[HSE] hexagonal HfN (P-62m) (remark: doubtful: the average over energy may be far from the value at the Fermi level itself, and can even change the other way): density of states within about 0.2 eV of the Fermi level = 0.362 states/eV per atom
[r²SCAN] hexagonal InNi2Y (P6_3/mmc): density of states within about 0.2 eV of the Fermi level = 0.658 states/eV per atom
[GGA-PBEsol] tetragonal FSSm (P4/nmm): density of states within about 0.2 eV of the Fermi level = 2.958 states/eV per atom, spin polarisation near the Fermi level = 99.01 %, largest spin moment on one atom = 5.118 μB
[r2SCAN+rVV10] rhombohedral Se2Ti (R-3m), +0.8% biaxial strain in the (0001) plane (remark: doubtful: the average over energy may be far from the value at the Fermi level itself, and can even change the other way): density of states within about 0.2 eV of the Fermi level = 0.208 states/eV per atom
[vdW-DF-cx] trigonal Hf2MoSe3Te3 (P3m1), on the lattice of MoW2Se3Te3: density of states within about 0.2 eV of the Fermi level = 0.339 states/eV per atom
[GGA-PBEsol] tetragonal Bi3Cd4K (P4/mmm): density of states within about 0.2 eV of the Fermi level = 0.221 states/eV per atom, shear modulus (Hill average) = 2.51 GPa, Young's modulus (Hill average) = 7.31 GPa, elastic constant C11 = 35.86 GPa, elastic constant C12 = 23.03 GPa, elastic constant C13 = 26.46 GPa
[r²SCAN] LaPdGa2 (Cmcm): density of states within about 0.2 eV of the Fermi level = 0.608 states/eV per atom
[GGA-PBEsol] BaCaTa2O6 (P4/mmm): density of states within about 0.2 eV of the Fermi level = 0.239 states/eV per atom
[r²SCAN] tetragonal BiTi7 (I4/mmm), +3% biaxial strain in the (110) plane, other dimensions held: density of states within about 0.2 eV of the Fermi level = 1.152 states/eV per atom, energy relative to the unstrained cell = 23.73 meV/atom, mean in-plane stress, positive in tension = 7.248 GPa
[r²SCAN] tetragonal Ga2In (I4/mmm): density of states within about 0.2 eV of the Fermi level = 0.399 states/eV per atom, mean Fermi velocity = 14.01 10⁵ m/s, elastic constant C11 = 42.56 GPa, elastic constant C12 = 49.28 GPa, elastic constant C13 = 53.65 GPa, elastic constant C33 = 50.94 GPa
[LDA+U] CeNiSi (I41md): density of states within about 0.2 eV of the Fermi level = 1.582 states/eV per atom
[r²SCAN] kagome FeGe, +2.4% uniaxial strain along [11-20], other dimensions held: density of states within about 0.2 eV of the Fermi level = 0.514 states/eV per atom, spin polarisation near the Fermi level = 0.89 %, largest spin moment on one atom = 2.433 μB; vs expt.: unstrained FeGe (P6/mmm): ordered moment = 1.7 μB (for Fe, roughly)